When Ag2PbO2 in C2/c (-1.5% biaxial strain in the (001) plane) is calculated with DFT-PBE, the lattice constant a is 8.666 Å, the lattice constant b is 8.992 Å, the lattice constant c is 6.211 Å, the density is 8.224 g/cm³, the mean distance to the nearest neighbour is 2.139 Å and the shortest distance from Pb to its first shell of neighbours is 2.274 Å. In experiments on Ag2PbO2 (C2/c), b = 8.704 Å (crystal structure refinement, on the paper's own axes). We ran DFT-r2SCAN on SnSb in P6/mmm, no. 191 (at 6 GPa) and found that its lattice constant a is 3.159 Å, its lattice constant c is 5.961 Å, its density is 7.752 g/cm³, its mean distance to the nearest neighbour is 2.981 Å, its shortest distance from Sb to its first shell of neighbours is 2.981 Å and its longest distance from Sb to its first shell of neighbours is 3.159 Å. Measurements on SnSb (phase not stated) at ambient pressure find a density of 6.94 g/cm³.